Simulation summary

We ran PET-OMAD-S (machine-learned potential) on orthorhombic HgSnS (Pmn2₁, orthorhombic) and found that its lowest zone-centre optic mode frequency (negative when imaginary) is 24.76 cm⁻¹.
When monoclinic LiH₂I (P2₁/m, monoclinic) is calculated with r2SCAN+D3(BJ), the conduction-band effective mass is 0.56 m₀.
We ran PBEsol on orthorhombic Rb₂AuBr₃Cl (Amm2, orthorhombic) and found that its atomic volume is 35.2 Å³ per atom.
We ran PET-MAD-S 1.6 (machine-learned potential) on tetragonal Ru₃InSi₂ (P4/mmm, tetragonal) and found that its isotropic shear modulus μ (Hill approximation) is 103.9 GPa, its polycrystalline Young's modulus (Hill) is 264.3 GPa, its C11 is 375.1 GPa, its C12 is 108.8 GPa, its C13 is 111.3 GPa and its C33 is 329.8 GPa.
In experiments on Ge3N4 (phase not stated), the static permittivity is 6.5 (film). When phenacite-type germanium nitride is calculated with r2SCAN, the static dielectric constant ε_0 is 9.3.
When MnFe2Si (Fm-3m) (-1.6% biaxial strain in the (110) plane) is calculated with PBEsol, the ρ is 7.849 g/cc, the mean nearest-neighbor separation is 2.350 angstrom, the shortest Mn–neighbor distance in the first coordination shell is 2.355 angstrom, the first-shell Mn bond distance (max.) is 2.393 angstrom and the lattice strain perpendicular to the (110) planes is 1.196 %.
As measured, Sc2O3 (Ia-3) has a refractive index of 1.994 (at 589 nm). We ran HSE06+BSE on Sc2O3 (C2/m) and found that its binding energy of the lowest Q = 0 exciton is 0.696 eV, its spectral position of the lowest-energy bright exciton is 5.044 eV and its BSE refractive index at 589 nm is 2.070.
Measurements on AlNi (Pm-3m) find a volume of 11.96 Å³/atom (diffraction). When AlNi (Cmmm) is calculated with EAM (force field), the atomic volume is 16.3 Å³ per atom.